| Compound | Space group | Case | Theory | Remark | Result | measured |
|---|---|---|---|---|---|---|
| tetragonal Co₃HfB | No. 127 | - | r²SCAN | - | net moment 0.5 μB per atom | - |
| LiNbO3-type TiNiO₃ | - | - | r²SCAN+U | - | largest altermagnetic splitting 0.19 eV; lead of the best altermagnetic order over the best other 2.5 meV per magnetic atom | - |
| orthorhombic Th₂ONTe₂ | No. 71 | - | optB86b-vdW | - | density 8.95 g/cm³; states at Fermi level 0.09 per eV per atom | - |
| rhombohedral PbTlLi₈ | No. 166 | spin polarization neglected | r²SCAN | - | shear modulus 14 GPa; Young's modulus 34 GPa | - |
| orthorhombic SnPdF₈ | No. 44 | - | r²SCAN+rVV10 | - | net moment 0.0 μB per atom | - |
| cubic Al₃LiP₂S₂ | No. 216 | - | r²SCAN | - | energy of formation -1.0 eV per atom | - |
| rhombohedral GaGeSe | No. 166 | - | HSE06 | - | computed least direct gap 1.02 eV | - |
| orthorhombic Cu₃LiSi | No. 63 | - | r²SCAN | - | volume 12 Å³ per atom | - |
| hexagonal SrLiSb | No. 194 | - | an optimally tuned hybrid (PBE-based) | - | tuned share of exact exchange at short range 32.3 %; spread of the Wannier function that it's tuned on 4.19 Å² | - |
| monoclinic AuNa₂RbS₂ | No. 12 | - | HSE06 | - | computed least direct gap 3.73 eV; density 3.92 g/cm³; energy above competing phases -20 meV/atom | - |
| rhombohedral Mn₂Mg₃LiH₁₂ | No. 166 | - | r²SCAN | - | density 2.42 g/cm³; cohesive energy 2.47 eV/atom; states at Fermi level 0.136 per eV per atom | - |
| monoclinic AlZn₂CsTe₄ | No. 3 | - | PBE | - | net moment 0.0 μB per atom | - |
| tetragonal NaCsO | No. 129 | - | r²SCAN | - | volume 21 Å³ per atom | - |
| tetragonal Sc₄Tm₃S₈ | No. 123 | - | PBE | - | bulk modulus 87 GPa | - |
| tetragonal NiW₂B₂ | No. 139 | - | r²SCAN | - | energy of formation -0.1 eV per atom | - |
| hexagonal NiCo₇ | No. 187 | - | r²SCAN | - | volume 11 Å³ per atom | - |
| monoclinic AgGdCaS₃ | No. 12 | - | r²SCAN+rVV10 | - | density 5.02 g/cm³; energy above competing phases 20 meV/atom; cohesive energy 4.98 eV/atom | - |
| cubic TiLi₃NaSe₄ | No. 215 | - | HSEsol | - | energy of formation -1.3 eV per atom | - |
| Ti6Al7 | R-3m | - | r²SCAN | - | energy of formation -0.4 eV per atom | - |
| ClF2 | P-1 | - | diffusion Monte Carlo on cohesion (with LDA's fixed nodes) | - | cohesive energy by diffusion Monte Carlo 1.42 eV per atom | - |
| tetragonal KClF₄ | No. 140 | - | r²SCAN+rVV10 | - | density 2.58 g/cm³; energy above competing phases -95 meV/atom; cohesive energy 2.56 eV/atom | - |
| tetragonal Be₄SrBaP₄ | No. 123 | - | r²SCAN | - | energy of formation -0.8 eV per atom | - |
| tetragonal SmOI | No. 129 | - | PBE | - | volume 28 Å³ per atom | - |
| ZrOSe | P4/nmm | - | r²SCAN | - | net moment 0.0 μB per atom | - |
| monoclinic W₂O₂Te₃Se₄Cl₈ | No. 9 | - | r²SCAN+rVV10 | - | energy of formation -0.9 eV per atom | - |
| trigonal IrLuLaO₆ | No. 149 | - | r²SCAN | - | net moment 0.0 μB per atom | - |
| monoclinic TaTi₂C₂ | No. 12 | - | r²SCAN | metallic, and in good metals electrons carry most of the heat | Debye mean of the sound speeds 4.51 km/s; highest sound speed in any direction 7.46 km/s; lowest sound speed in any direction 3.35 km/s; acoustic impedance of a polycrystal 56.4 MRayl; least lattice thermal conductivity at 300 K by Cahill's model 1.27 W/(m K) | - |
| 1T-FeCl2 | P-3m1 | - | r²SCAN+rVV10 | - | volume 21 Å³ per atom | FeCl2 (R-3m): volume = 21.91 Å³/atom (diffraction) |
| Li4TiO4 | I41/a | - | r²SCAN | - | density 2.80 g/cm³; cohesive energy 4.96 eV/atom | - |
| trigonal CrAg₂O₂ | No. 164 | - | r²SCAN+rVV10 | - | largest atomic moment 2.30 μB; magnetisation 0.50 T; size of the spin polarisation at Fermi level 84 %; lead of parallel spins over the best other order 5 meV per magnetic atom | - |
| monoclinic CuGdKI₅ | No. 15 | - | r²SCAN+rVV10 | - | net moment 0.9 μB per atom | - |
| Cs4Zn2TeS3 | Cm | - | r²SCAN+rVV10 | - | volume 34 Å³ per atom | - |